[PBE0] delafossite CuGaO2 (space group R-3m), Pd substituting for Cu, 25% Pd (remark: doubtful): calculated widest gap near the Fermi level = 1.543 eV; vs measured: undoped CuGaO2 (R-3m): band gap = 2.55 eV (powder, optical absorption)
[SOGGA] cubic NaSrAs (space group No. 216), (110) surface plane, t_film = 10.1 Å: surface energy = 0.57 J/m2
[PBEsol] hexagonal Ca3PdGa3Sn2 (space group No. 189): density of states within about 0.4 eV of the Fermi level = 0.389 states/eV per atom
[optB88-vdW] tetragonal IrInO4 (space group No. 109): density of states within about 0.4 eV of the Fermi level = 0.554 states/eV per atom
[PBEsol] BiSbTe2Se, 2D form: ionization energy = 5.28 eV
[r²SCAN] tetragonal Ti2FePt2CuAl2 (space group No. 115): density of states within about 0.4 eV of the Fermi level = 0.470 states/eV per atom, spin polarisation near the Fermi level = 10.62 %, largest spin moment on one atom = 2.102 μB
[r²SCAN] orthorhombic V3Al (space group No. 65), neutral aluminum vacancy defect (Va_Al), 36-atom supercell: density of states within about 0.4 eV of the Fermi level = 1.143 states/eV per atom
[rVV10] tetragonal Cu2MoSe4 (space group No. 121), 2D form, 2 layers thick: hole mass (harmonic mean over directions) = 0.572 m_e
[HSE12s+SOC] tetragonal MgZrSb (space group No. 139), (001) surface plane, t_film = 7.4 Å: work function = 3.43 eV
[SCAN] ScInS3, 2D form: calculated widest gap near the Fermi level = 2.269 eV, calculated gap between filled and empty levels = 2.269 eV
[r2SCAN+rVV10] monoclinic Ge3ZnO4 (space group No. 6): hole mass (harmonic mean over directions) = 0.633 m_e, highest zone-centre vibration of the computed cell = 660.9 cm⁻¹
[HSE06] tetragonal Fe3Pt (space group No. 139), (100) surface plane, t_film = 7.3 Å: calculated band gap = 0.00 eV
[r2SCAN+rVV10] Ni3Cu3Sn2 (space group Pmmm), neutral Ni vacancy (next to 6 Cu, 2 Ni and 4 Sn), 32-atom cell: density of states within about 0.4 eV of the Fermi level = 0.478 states/eV per atom
[MACE-MPA-0 (machine-learned potential)] monoclinic Pd3Au3InSb (space group No. 6): transverse speed of sound in a polycrystal = 1.173 km/s, elastic Debye temperature = 151.4 K
[PBEsol] 2H-SiC (space group P63mc), V substituting for Si, 1 in 18: net spin moment of the cell = 0.999 μB, largest spin moment on one atom = 0.883 μB
[r2SCAN-L] monoclinic SrRh2As2 (space group No. 14), yttrium substituting for strontium (Y_Sr), site fraction 1/8: density of states within about 0.4 eV of the Fermi level = 0.467 states/eV per atom
[r²SCAN] In3Bi3Te5Se (space group Cm): bulk modulus = 21 GPa
[PBEsol] tetragonal Sc2HfCu (space group No. 123), (110) surface plane, t_film = 6.7 Å: density of states within about 0.2 eV of the Fermi level = 1.317 states/eV per atom
[r²SCAN] orthorhombic Ag2Sc2CdInAl2 (space group No. 65): calculated band gap = 0.00 eV
[r2SCAN+D4] trigonal InSiO3 (space group No. 162), (11-20) surface plane, t_film = 4.8 Å: ionization energy = 7.45 eV
[r²SCAN] CdHgAs4 (space group F222): density of states within about 0.4 eV of the Fermi level = 0.084 states/eV per atom, energy of mixing from CdAs2 and HgAs2 in the I4122 structure = 6.316 meV/atom
[HSE06] tetragonal MgLaRhSi2 (space group No. 119): calculated band gap = 0.00 eV
[HSE06] ZrReS4, 2D form: electron affinity = 5.79 eV
[MACE-MPA-0 (machine-learned potential)] In5P2As2Sb (space group Cm), (010) surface, 8.6 Å film: surface energy = 0.45 J/m2